Task: estimate the r2SCAN result for Ba7Sn9O24 (R3m).
Answer: net magnetization 0.00 μB per atom

Task: estimate the derived from HSE06, and from the study of self-trapping (r²SCAN, with the carrier's self-interaction removed), with any spin-orbit correction result for ordered In0.5Al0.5Br2 (Pnna).
Answer: calculated separation of the self-trapped hole level from the CBM (any SOC correction included in the gap) 2.38 eV

Q: What does r²SCAN+rVV10 give for Pb3TaF11 (Cmcm)?
A: The volume per atom is 13.0 Å³/atom.

Task: estimate the HSE06 result for Nb3O4(PO4)2F (P21/c).
Answer: calculated bandgap energy 3.94 eV

Task: estimate the HSE06 result for Na6Mg(SO4)4 (P1).
Answer: calculated minimum direct band gap 7.35 eV

Task: estimate the r2SCAN result for Ac2SiSe (I41/amd).
Answer: K_0 56 GPa

Task: estimate the r2SCAN result for Ti3Ge2N6 (R-3m).
Answer: K_0 115 GPa

Task: estimate the r2SCAN result for In2AlN3 (Imm2).
Answer: volume per atom 13.7 Å³/atom

Q: What does r2SCAN give for NaHfAu2 (P4/nmm)?
A: The K_0 is 31 GPa.

Task: estimate the r2SCAN result for the (221) surface of La3GaN (Pm-3m).
Answer: surface formation energy 0.96 J/m^2

Q: What does the RPA on formation and cohesion (on r²SCAN's orbitals) give for W2ReRh3 (P2/c)?
A: The E_f (RPA) is -0.17 eV per atom and the atomisation energy per atom within the random phase approximation (RPA) is 7.12 eV per atom.

Task: estimate the r²SCAN+rVV10 result for a (322) slab of CuMg3AlTe5 (P1).
Answer: surface formation energy 0.50 J/m^2

Task: estimate the PBEsol result for MgFe (P6/mmm).
Answer: crystal density 4.13 g/cm^3, decomposition energy (negative if stable) 482 meV/atom and N(E_F) 0.99 per eV per atom

Q: What does a fit to the RPA's screening (on r²SCAN's bands) give for BiB3O6 (bismuth triborate) (Pca21)?
A: The inverse screening length is 1.47 Å⁻¹.

Task: estimate the HSE06 result for CaHg2O2 (C2/m).
Answer: calculated bandgap energy 2.53 eV

Task: estimate the r2SCAN result for Mg9NiAg6 (Pm-3m).
Answer: net magnetization 0.00 μB per atom

Task: estimate the r2SCAN result for Y2Al25N27 (P3m1).
Answer: E_f -1.59 eV per atom

Task: estimate the r2SCAN result for WCoB (C2/m).
Answer: net magnetization 0.00 μB per atom

Q: What does r2SCAN give for YUO4 (R-3m)?
A: The K_0 is 197 GPa.

Q: What does r2SCAN give for Zr4AgSe2 (I4/mmm)?
A: The K_0 is 54 GPa.

Q: What does r2SCAN give for a (010) slab of TiCoCu2 (Pmmn)?
A: The surface formation energy is 1.99 J/m^2.

Q: What does HSE06 give for Sr2BiScO6 (P21/c)?
A: The calculated minimum direct band gap is 3.83 eV and the calculated electronic band gap E_g with SOC included is 3.75 eV.

Task: estimate the r2SCAN result for CeTi7O16 (Cm).
Answer: K_0 148 GPa

Q: What does the study of a defect (r²SCAN, along one configuration coordinate) give for aluminum-site beryllium in AgAlSnSe4 (Imma)?
A: The width of the acceptor-related luminescence band at room temperature is 0.18 eV.

Task: estimate the r²SCAN+rVV10 result for a (10-10) slab of WZ aluminum arsenide.
Answer: ionization potential 5.60 eV
Experimentally, AlAs (F-43m) has an ionisation energy of 6 eV.

Q: What does r2SCAN give for NbC (niobium carbide) (P2/m) (ISPIN = 1)?
A: The calculated bandgap energy is 0.00 eV.
Experiment gives NbC (Fm-3m) a band gap of 0 eV (a metal, no gap).

Q: What does r²SCAN+rVV10 give for Mo2Zn2C (P-3m1)?
A: The volume per atom is 13.4 Å³/atom.

Q: What does r²SCAN+rVV10 give for MgGa4As2S4 (I-42d)?
A: The calculated bandgap energy is 1.44 eV.

Q: What does HSE06 give for RuC53 (F-43m)?
A: The E_f is 0.23 eV per atom.

Q: What does r²SCAN+rVV10 give for AgBi2O2(PO4) (P21)?
A: The net magnetization is 0.00 μB per atom.

Task: estimate the r2SCAN result for the (131) surface of Gd2GaHf3N3 (Cmcm).
Answer: surface formation energy 1.71 J/m^2

Task: estimate the r²SCAN+D4 result for the (100) surface of Te3S2O15 (C2/c).
Answer: surface formation energy 0.11 J/m^2